formula & symmetry & case & functional & bulk modulus K [GPa] & measured \\
\hline
CsCl-type RhFe & - & - & MACE-MPA-0 (machine-learned potential) & 198 & - \\
LaN & Fm-3m & on the lattice of HoN & PET-OMat-S (machine-learned potential) & 283 & LaN (rocksalt (B1), Fm-3m): bulk modulus = 135 GPa (powder, 300 K, high-pressure XRD) \\
Li3Cd & Fm-3m, cubic & lattice parameters set to Li3Au values & PET-OMAD-S (machine-learned potential) & 44 & - \\
SrAlGeH & P3m1, trigonal & - & PET-OMat-S+D3(BJ) (machine-learned potential) & 53 & - \\
B1 LaSe & - & - & PBEsol & 78 & bulk modulus = 74 GPa (powder, synchrotron X-ray diffraction in a diamond anvil cell) \\
Fe3Pd5 & Pmm2, orthorhombic & - & EAM (force field) & 184 & - \\
NaSr2SiBr & P4mm, tetragonal & - & PET-MAD-S 1.6 (machine-learned potential) & 15 & - \\
Cd2Mg6S5Se3 & P3m1, trigonal & - & PET-OMat-S (machine-learned potential) & 50 & - \\
body-centered cubic Na & - & - & PBEsol & 8 & bulk modulus = 6.8 GPa (experimental value quoted from Kittel's table) \\
half-Heusler LaPtBi & - & - & r²SCAN & 84 & - \\
InGa2P3 & I-4m2, tetragonal & - & GFN1-xTB (tight binding) & 72 & - \\
zinc-blende InSb & F-43m & - & PBEsol+D3(BJ) & 46 & bulk modulus = 46.6 GPa (300 K, from measured elastic constants) \\